crystal  space group  method  shear modulus of elasticity [GPa]  Young's modulus [GPa]  measured
Ga4Hf12Y6N9  C2/m, monoclinic  r2SCAN  104  256  -
Lu2Si2O7  C2/m  r2SCAN  70  184  Young's modulus 198 GPa (beta (type C), ceramic, 300 K, nanoindentation)
Ti9C2O4  P-3c1, trigonal  r2SCAN  124  312  -
TaTl3Te4  Pnma, orthorhombic  r²SCAN+rVV10  6  17  -
MgS  Cm  r2SCAN  50  122  -
Te20O41  P1, triclinic  r2SCAN  27  61  -
SrMn4(PO4)6  R-3  r²SCAN+U  69  165  -
ThTe4  P4/nbm, tetragonal  r²SCAN+rVV10  16  41  -